HSE06 run on sodium cadmium titanium oxide Na2CdTiO4 (I-4, no. 82), substitutional fluorine impurity at the oxygen site, 1 in 16 finished: computed widest gap in the density of states around EF = 3.808 eV, computed HOMO-LUMO gap = 0.000 eV
DD-r²SCANH run on Zn3Ta2O8 (C2/c) finished: computed widest gap in the density of states around EF = 6.255 eV, computed HOMO-LUMO gap = 6.255 eV [observed: band gap = 4.5 eV (powder, UV-Vis diffuse reflectance)]
HSE06 run on SrS2O6, substitutional chlorine impurity at the sulfur site in a sheet, 12.5% Cl finished: computed widest gap in the density of states around EF = 2.631 eV, computed HOMO-LUMO gap = 2.631 eV, net spin magnetization integrated over the cell = 1 Bohr magnetons, highest spin magnetic moment among all atomic sites = 0.139 Bohr magnetons
MS-PBEl run on magnesium vanadium oxide Mg3V2O8 (Cmce, no. 64), substitutional bromine impurity at the oxygen site (site 1 of 3), 1 in 16 finished: computed widest gap in the density of states around EF = 1.946 eV, computed HOMO-LUMO gap = 1.159 eV [observed: undoped Mg3V2O8 (Cmce): optical gap = 3.85 eV (fundamental absorption boundary, optical absorption)]
rVV10 run on ZnSnPAs (I2_12_12_1, no. 24) finished: computed widest gap in the density of states around EF = 0.215 eV, computed HOMO-LUMO gap = 0.215 eV
PBE0 run on P4N6O (Pnnm, no. 58) finished: computed widest gap in the density of states around EF = 6.803 eV, computed HOMO-LUMO gap = 6.803 eV
r²SCAN+D3(BJ) run on strontium calcium telluride SrCa2Te3 (P-3m1, no. 164), substitutional antimony impurity at the tellurium site (next to 3 Ca and 3 Sr), 1 in 12 (remark: doubtful: the moment doesn't fit the electron count, so bands are partly filled on this k-mesh) finished: computed widest gap in the density of states around EF = 1.478 eV, computed HOMO-LUMO gap = 0.000 eV
HSE06 run on α-MoO3 finished: computed widest gap in the density of states around EF = 3.294 eV, computed HOMO-LUMO gap = 3.294 eV [observed: band gap = 3.2 eV (orthorhombic alpha-MoO3)]
r2SCAN run on lanthanum nickel platinum oxide La2NiPtO6 (C2/m, no. 12), neutral hydrogen interstitial, 30-atom cell (remark: not the ground state; doubtful) finished: computed widest gap in the density of states around EF = 0.886 eV
HSE06 run on mercury selenide HgSe (P4_2/mnm, no. 136), substitutional lithium impurity at the mercury site, 1 in 16 finished: computed widest gap in the density of states around EF = 0.277 eV, computed HOMO-LUMO gap = 0.000 eV [observed: undoped HgSe (F-43m): band gap = 0.0 eV (zero-gap material)]
TPSS run on indium gallium aluminum nitride In2Ga3Al3N8 (R3m, no. 160) finished: computed widest gap in the density of states around EF = 1.647 eV, computed HOMO-LUMO gap = 1.647 eV
PBE0 run on MnIn2GeO6 (R3, no. 146), substitutional gallium impurity at the manganese site, 1 in 4 (remark: doubtful: the moment doesn't fit the electron count, so bands are partly filled on this k-mesh) finished: computed widest gap in the density of states around EF = 1.467 eV, computed HOMO-LUMO gap = 0.000 eV, net spin magnetization integrated over the cell = 15 Bohr magnetons, highest spin magnetic moment among all atomic sites = 4.341 Bohr magnetons
PBEsol run on lanthanum scandium thallium selenide LaScTl2Se4 (P2/m, no. 10), substitutional hafnium impurity at the scandium site, 1 in 4 finished: computed widest gap in the density of states around EF = 0.584 eV, computed HOMO-LUMO gap = 0.000 eV
HSE06 run on Zr2TiGeO8 (C222, no. 21), neutral zirconium vacancy defect, 48-atom cell finished: computed widest gap in the density of states around EF = 1.644 eV, computed HOMO-LUMO gap = 1.294 eV, net spin magnetization integrated over the cell = 4 Bohr magnetons, highest spin magnetic moment among all atomic sites = 0.662 Bohr magnetons
r²SCAN0 run on hafnium vanadium bromide HfVBr6 (P-31m, no. 162), substitutional selenium impurity at the bromine site, 1 in 18 finished: computed widest gap in the density of states around EF = 2.870 eV, computed HOMO-LUMO gap = 2.870 eV, net spin magnetization integrated over the cell = 8 Bohr magnetons, highest spin magnetic moment among all atomic sites = 2.628 Bohr magnetons
HSE06 run on calcium thallium iodide CaTlI3, substitutional cadmium impurity at the thallium site in a sheet, 1 in 6 finished: computed widest gap in the density of states around EF = 1.703 eV, computed HOMO-LUMO gap = 1.277 eV, net spin magnetization integrated over the cell = 1 Bohr magnetons, highest spin magnetic moment among all atomic sites = 0.433 Bohr magnetons
DSH run on Cd5HgS4Se2 (P3m1) finished: computed widest gap in the density of states around EF = 1.754 eV, computed HOMO-LUMO gap = 1.754 eV
HSE06 run on magnesium carbide MgC2 (P4_2/mnm, no. 136) finished: computed widest gap in the density of states around EF = 3.779 eV, computed HOMO-LUMO gap = 3.779 eV
r2SCAN run on Sr2ZnAsBi (Cmc2_1, no. 36), neutral strontium vacancy defect (10-fold site), 30-atom cell finished: computed widest gap in the density of states around EF = 0.545 eV, computed HOMO-LUMO gap = 0.000 eV
HSE06 run on Pb7S2Se3Te2 (P-1, no. 2), substitutional iodine impurity at the selenium site (site 1 of 2), 1 in 6 finished: computed widest gap in the density of states around EF = 0.898 eV, computed HOMO-LUMO gap = 0.000 eV
HISS run on cubic inverse perovskite Ca3GeO finished: computed widest gap in the density of states around EF = 0.772 eV, computed HOMO-LUMO gap = 0.772 eV [observed: Ca3GeO (Imma): optical gap = 0.8 eV (from a Tauc plot for a direct gap, at room temperature, by diffuse reflectance, on a pressed powder)]
HSE06 run on wolframite InTaO4, substitutional phosphorus impurity at the oxygen site (next to 1 In and 2 Ta), 12.5% P finished: computed widest gap in the density of states around EF = 0.863 eV, computed HOMO-LUMO gap = 0.000 eV
r2SCAN run on Cd3Zn3Se5Te (Cm) finished: computed widest gap in the density of states around EF = 1.208 eV, computed HOMO-LUMO gap = 1.208 eV
r²SCANh run on chalcopyrite MgSiP2, substitutional ruthenium impurity at the silicon site, 1 in 10 finished: computed widest gap in the density of states around EF = 1.351 eV, computed HOMO-LUMO gap = 1.351 eV [observed: undoped MgSiP2 (chalcopyrite, I-42d): band gap = 2.03 eV]
HSE06 run on Zn3S2Se (Pm), neutral S vacancy (site 1 of 4), 24-atom cell finished: computed widest gap in the density of states around EF = 2.167 eV, computed HOMO-LUMO gap = 2.167 eV
DD-r²SCANH run on magnesium scandium niobium oxide Mg2ScNbO6 (R3, no. 146), substitutional sulfur impurity at the oxygen site (site 1 of 2), 1 in 24 finished: computed widest gap in the density of states around EF = 4.978 eV, computed HOMO-LUMO gap = 4.978 eV
HSE06 run on magnesium zirconium oxide Mg2Zr3O8 (C2/m, no. 12), substitutional vanadium impurity at the zirconium site (site 2 of 2), 1 in 6 (remark: doubtful) finished: computed widest gap in the density of states around EF = 2.943 eV
BEEF-vdW run on Ba2La2ZnW2O12 (R-3, no. 148), substitutional tantalum impurity at the tungsten site, 1 in 4 finished: computed widest gap in the density of states around EF = 3.216 eV, computed HOMO-LUMO gap = 0.000 eV [observed: undoped Ba2La2ZnW2O12 (R-3): band gap = 3.75 eV (powder, diffuse reflectance)]
DSH run on WMoS3Se (Cm, no. 8) finished: computed widest gap in the density of states around EF = 1.398 eV, computed HOMO-LUMO gap = 1.398 eV
HSE06 run on ZnGeO3 ilmenite finished: computed widest gap in the density of states around EF = 4.446 eV, computed HOMO-LUMO gap = 4.446 eV
r²SCAN+rVV10 run on orthorhombic CuGeO3 (Pmma), Co substituting for Ge, 1 in 6 (remark: not the ground state; doubtful: the moment doesn't fit the electron count, so bands are partly filled on this k-mesh) finished: computed widest gap in the density of states around EF = 0.264 eV, computed HOMO-LUMO gap = 0.000 eV [observed: undoped CuGeO3 (Pmma): optical gap = 3.5 eV (roughly, at an unstated temperature, from the absorption edge)]
r2SCAN run on Mg3Zn3S4Se2 (P3m1, no. 156), substitutional aluminum impurity at the zinc site (site 2 of 3), 1 in 12 (remark: doubtful: the moment doesn't fit the electron count, so bands are partly filled on this k-mesh) finished: computed widest gap in the density of states around EF = 2.311 eV, computed HOMO-LUMO gap = 0.000 eV